K2SI3Br3 [Fmm2], +1.6% biaxial strain in the (001) plane by GGA-PBEsol → V/N 33.7 Å^3/atom
C2N2S3 [Pnma, orthorhombic], at 6 GPa by r2SCAN+D3(BJ) → V/N 15.0 Å^3/atom [expt.: C2N2S3 (Pnma) at ambient pressure: volume 20.20 Å³/atom (diffraction)]
Pb5SnZnSe7 [R3m], at 1.5 GPa by MACE-MPA-0 (machine-learned potential) → V/N 27.2 Å^3/atom
Ba2Cu2HfS5 [C2/m] by HSE06 → V/N 22.4 Å^3/atom
ordered Sn0.25Ge0.75Se0.75Te0.25 [Amm2, orthorhombic], -1% (100) biaxial strain by LDA → V/N 23.3 Å^3/atom
alpha-CF4 [C2/c], at 2 GPa by HSE06+D3 → V/N 11.3 Å^3/atom [expt.: CF4 (C2/c) at ambient pressure: volume 13.28 Å³/atom (diffraction)]
Co4Al3Si [P4/mmm, tetragonal] by r²SCAN → V/N 11.1 Å^3/atom
ordered Mg1.5Zn0.5Au [Cmmm, orthorhombic] by PET-OMAD-S (machine-learned potential) → V/N 17.1 Å^3/atom
Ga8NAs4Sb3 [R3m, rhombohedral] by PET-OMat-S (machine-learned potential) → V/N 24.6 Å^3/atom
In2Al3AsBi4 [R3m, rhombohedral] by GGA-PBEsol → V/N 32.3 Å^3/atom
TiNbAlC [P-3m1, trigonal], P-3m1 ordering, 0% unlike pairs by SevenNet-0 (machine-learned potential) → V/N 14.4 Å^3/atom
Sn3Cd3Se5Te [P4mm, tetragonal] by r²SCAN → V/N 26.2 Å^3/atom
Ta5Ru [C2/m, monoclinic], -0.5% (001) biaxial strain by MACE-MPA-0 (machine-learned potential) → V/N 17.3 Å^3/atom
Ta3Co7MoAl [P3m1] by HSEsol (remark: doubtful) → V/N 13.3 Å^3/atom
ordered ZrAuAl0.25Ga0.75 [P-43m, cubic], uniaxial [001] strain of +2% by r2SCAN+SOC → V/N 20.6 Å^3/atom
Rb2ReCl6 [Fm-3m, cubic] by GGA-PBEsol → V/N 27.2 Å^3/atom